| crystal | symmetry | system | expt. | functional | remark | static dielectric constant |
|---|---|---|---|---|---|---|
| lanthanum lutetium oxide | P3m1, No. 156 | - | LaLuO3 (perovskite, Pnma): static permittivity = 22 (single crystal) | PBE | - | 24 |
| SnGe$_2$Si$_3$N$_8$ | Pm, No. 6 | -1.2% biaxial strain in the (010) plane | - | PBE | - | 11 |
| WSSe | P$\bar{3}$m1, No. 164 | +0.75% uniaxial strain along [11-20] | - | PBE+D3(BJ) | - | 13 |
| Li3Sb | Fm-3m | +2.4% biaxial strain in the (111) plane, other dimensions held | - | PBE | - | 27 |
| B$_4$N$_3$P | Cm, No. 8 | - | - | PBEsol | - | 9 |
| α-quartz silicon dioxide | - | +2% biaxial strain in the (0001) plane | unstrained SiO2 (hexagonal, P3121): static permittivity = 4.5 (at 1 MHz) | PBEsol | - | 5 |
| kalsilite (KAlSiO$_4$) | P6$_3$, No. 173 | +1% biaxial strain in the (0001) plane | - | PBEsol | - | 7 |
| tetragonal barium acetylide | - | - | - | PBEsol | - | 12 |
| Mg2ZnO3 | I4/mmm | +3% shear strain between [001] and [110] | - | PBEsol | - | 14 |
| InScN$_2$ | P$\bar{4}$m2, No. 115 | -1% biaxial strain in the (001) plane | - | PBEsol | - | 12 |
| BaMg$_2$P$_2$ | P$\bar{3}$m1, No. 164 | - | - | PBEsol | - | 16 |
| K$_2$MgO$_2$ | Immm, No. 71 | on the lattice of K2PdO2 | - | PBEsol | doubtful | 7 |
| sodium lanthanum oxide | R$\bar{3}$m, No. 166 | - | - | LDA | - | 19 |
| gallium(III) nitride | - | +1% uniaxial strain along [0001] | unstrained GaN (wurtzite, P63mc): static permittivity = 9 | PBEsol | - | 11 |
| GeSiC$_2$ | P$\bar{4}$m2, No. 115 | - | - | PBE | - | 11 |
| sulvanite-type copper tantalum selenide | - | +2.4% uniaxial strain along [111] | - | r2SCAN+D3(BJ) | - | 7 |
| GeSi$_5$C$_6$ | P3m1, No. 156 | - | - | PBE | - | 11 |
| barium yttrium tantalate | Fm$\bar{3}$m, No. 225 | - | static permittivity = 37.3 (ceramic, microwave frequency) | PBEsol | doubtful | 62 |
| cubic barium chloride | Fm$\bar{3}$m, No. 225 | +1.5% uniaxial strain along [001] | unstrained BaCl2 (Pnma): static permittivity = 11.4 (298 K, at 60 MHz) | PBEsol | - | 8 |
| NaNCO | R3m, No. 160 | +2.4% uniaxial strain along [0001] | - | PBE | - | 5 |
| wurtzite gallium(III) phosphide | - | +1.2% uniaxial strain along [11-20] | unstrained GaP (F-43m): static permittivity = 11.11 | PBE | doubtful | 13 |
| Zn2GaSc3O8 | R-3m | on the lattice of Zn2GaAl3O8 | - | PBEsol | - | 12 |
| K$_2$TaBiO$_6$ | Fm$\bar{3}$m, No. 225 | - | - | r2SCAN | doubtful | 26 |
| TiSiO4 | F-43m | - | Ti0.5Si0.5O2 (alloy): static permittivity = 23 (sol-gel film calcined at 600 C, 0.5 kHz to 13 MHz, approximate) | PBEsol | - | 5 |